First-principles data

cubic In3AlBi4 (P-43m) by r2SCAN meta-GGA => magnetic moment per atom 0.00 Bohr magnetons per atom
rhombohedral Pt3Cd2In2 (R-3m) by the bands' velocities (r2SCAN, with PBEsol's spin-orbit correction) => ħω_p (r²SCAN) 5.35 eV
L12 ZrAl3 (Pm-3m), spin-orbit: if heavy by isotropic Eliashberg theory in r2SCAN => Tc (isotropic Migdal–Eliashberg) 0.5 K
M-type gadolinium tantalate (C2/c) by Meep, on r2SCAN with the gap of HSE06 => wire-grid extinction ratio (ER) at λ = 193 nm 14.7 dB, wire grid polarizer transmission (193 nm) 17 %
MnP-type zirconium monotelluride(101) surface by r2SCAN meta-GGA => E_surf 0.72 J/m2
cubic Ag3TiSe4 (P-43m) by r2SCAN meta-GGA => bulk modulus B0 23 GPa
Cd5In2Te8 (I-4m2) by r2SCAN meta-GGA => lattice contribution to the thermal conductivity along a at 300 K (Boltzmann transport, r2SCAN functional) 2.40 W/(m K), component of the lattice thermal conductivity tensor along b at 300 K (DFT-r2SCAN, BTE) 2.40 W/(m K), lattice thermal conductivity along [001] at 300 K obtained by solving the BTE with r2SCAN force constants 2.89 W/(m K), phonon mean-free-path at a normalised accumulated thermal conductivity of 0.5 at 300 K (Peierls–Boltzmann equation, r²SCAN) 96.2 nm, isotope-pure κph at T = 300 K, averaged over directions (BTE, r2SCAN) 2.58 W/(m K), four-phonon contribution to the total scattering rate of heat-carrying phonons at 300 K (BTE, r2SCAN) 15.4 %
rhombohedral Mn2AlCr3S8 (R-3m) by r2SCAN meta-GGA => atomic volume 18.5 A^3/atom
BiScS3 (R3c) by HSE06 with spin-orbit coupling => Rashba contribution to the spin texture at the conduction band edge (HSE06) 0.00 %
Ti2Mo2C3 (C2/m) by DFT (PBEsol) => bulk modulus B0 245 GPa
rhombohedral InGeTe3 (R-3), wavelength: 980, thickness: 1500, diameter: 20, bias: 2, gap: HSE06, bands: hse06, hole mobility: 45 by AMSET (on HSE06's bands) (remark: with an input set by hand) => electron mobility in the photodiode 304.5 cm2/V·s
tetragonal Tl2CdSnS4 (I-42m) by HSE06 with spin-orbit coupling where it matters, at 300 K => conduction-band DOS effective mass from HSE06 0.46 m₀
orthorhombic Cd4Te3Se (Pmm2) by G0W0 with spin-orbit coupling => calculated band gap Eg 1.39 eV
defect chalcopyrite cadmium thiogallate (I-4) by derived from AMSET without the carriers' screening of phonons (r2SCAN's bands fitted to HSE06's, with spin-orbit coupling), and from the phonons' Boltzmann equation (r2SCAN) => maximum n-type thermoelectric figure of merit at 900 K (κL scaled from 300 K) 0.151
hexagonal BaPt (P63/mmc) by r2SCAN meta-GGA => atomic volume 30.5 A^3/atom; vs experimental value: volume 30.01 Å³/atom (293 K, diffraction)
hexagonal HfZr4N5 (P63/mmc) by r2SCAN, intrinsic part, bands filled at 300 K => r2SCAN SHC -205 ħ/e S/cm, unconventional spin Hall conductivity (r²SCAN, spin polarisation along the spin flow) 162 ħ/e S/cm
orthorhombic CaCd3O4 (Imm2) by r2SCAN meta-GGA => calculated density 5.90 g cm⁻³, E_hull (compound itself excluded from the hull) 67 meV atom⁻¹, crystal binding energy relative to isolated atoms 3.77 eV/atom
hexagonal Na3Sr3GaP4(0001) surface (P63mc) by r2SCAN+rVV10 => E_surf 0.84 J/m2
monoclinic Ge4SiTe6 (Cc) by r2SCAN+rVV10 => formation energy from the elements 0.07 eV/atom
rhombohedral Mg2MnWO6 (R3) by r2SCAN+U => atomic volume 10.8 A^3/atom
hexagonal KTa3S6 (P-62m) by r2SCAN, from the optical spectrum => intraband plasma frequency 2.49 eV
cubic LiAg3O4(211) surface (P-43n) by r2SCAN meta-GGA => E_surf 0.87 J/m2
orthorhombic ZrNb2C2(103) surface (Immm) by r2SCAN meta-GGA => WF 3.81 eV
orthorhombic SrZn5 (Pnma) by r2SCAN meta-GGA => ρ(300 K) 36.9 micro-ohm cm